Calculated properties

RuOs2Ir in Amm2
functional: r2SCAN
net magnetization: 0.0 μB per atom

CrBe3 in Pm-3m
functional: r2SCAN
modulus of rigidity (G): 146 GPa
Young's modulus (Y): 339 GPa

bismuth sesquioxide in Ama2, spin polarization neglected
functional: r2SCAN
formation enthalpy: -1.2 eV per atom
observed: Bi2O3 (P21/c): formation enthalpy -577 kJ/mol (298 K)

Cu2PSe4F in I4/mmm
functional: r2SCAN+rVV10
mass density: 5.69 g cm⁻³
formation energy with respect to competing phases: 257 meV/atom
cohesive energy (E_coh): 3.24 eV per atom
total DOS at the Fermi energy: 0.26 per eV per atom

Ti2Mn4AlSi in P4/mmm, (100)-oriented surface
functional: r2SCAN
surface energy γ: 1.8 J/m^2

Ag2SiO3(O2) in I41/a
functional: r2SCAN
formation enthalpy: -1.1 eV per atom

ZnCoO2 in Pna2_1
functional: r2SCAN+U
modulus of rigidity (G): 38 GPa
Young's modulus (Y): 106 GPa

CoPd9Tl2As2 in Cmm2
functional: r2SCAN
net magnetization: 0.0 μB per atom

SmPd3Al9 in R32
functional: r2SCAN
remark: 4f moments left out
net magnetization: 0.0 μB per atom

Nd2Fe2O3Se2 in I4/mmm
functional: r2SCAN
transport spin polarization for the optimal current direction: 0.00 %
max. AM spin splitting: 0.00 eV
average altermagnetic spin splitting: 0.000 eV
energy gain of the most stable altermagnetic configuration over the lowest non-altermagnetic one: -38.4 meV per magnetic atom

B3O3N in P6_3/m
functional: r2SCAN
formation enthalpy: -2.0 eV per atom

Al4GeO8 in C2/m
functional: HSE06
HSE06 Young's modulus: 275 GPa
elastic shear modulus μ at the HSE06 level: 109 GPa
bulk modulus B: 194 GPa

Fe3B2 in P4/mbm
functional: r2SCAN
volume: 9 Å3/atom

CuAuCdO in P4/nmm
functional: r2SCAN
mass density: 11.62 g cm⁻³
formation energy with respect to competing phases: 20 meV/atom
cohesive energy (E_coh): 3.44 eV per atom
total DOS at the Fermi energy: 0.15 per eV per atom

GaB in C2/m
functional: r2SCAN
calculated electronic band gap: 0.0 eV

kappa-aluminum(III) oxide
functional: r2SCAN
mass density: 3.77 g cm⁻³
formation energy with respect to competing phases: 25 meV/atom
cohesive energy (E_coh): 6.42 eV per atom
observed: density 3.72 g/cm³ (κ); Al2O3 (phase not stated): cohesive energy 730 kcal/mol, or 6.33 eV per atom

La3CrTiN6 in Cm
functional: r2SCAN
mass density: 6.38 g cm⁻³
cohesive energy (E_coh): 5.85 eV per atom
total DOS at the Fermi energy: 0.21 per eV per atom

Ni2SiO5 in C2/m
functional: r2SCAN+U
remark: the magnetic order is undecided
net magnetization: 0.1 μB per atom

Pt3AgO in R-3m
functional: r2SCAN
volume: 14 Å3/atom

K2TlBi2F10 in Pmmm, start: HSE06
functional: G0W0 from HSE06
minimum direct energy gap E_g from HSE06-based G₀W₀: 5.21 eV
excess of the smallest direct quasiparticle bandgap over the fundamental one in one-shot GW from HSE06: 0.52 eV

ScNi5 in P63mc
functional: r2SCAN
volume: 12 Å3/atom
observed: ScNi5 (P6/mmm): volume 12.34 Å³/atom (diffraction)

Ta5C3 in Cm
functional: r2SCAN
formation enthalpy: -0.7 eV per atom

BaGdTe2 in P6_3/mmc
functional: r2SCAN
bulk elastic modulus: 43 GPa

Ag3ScZrTe5 in C2/m
functional: r2SCAN
formation enthalpy: -0.7 eV per atom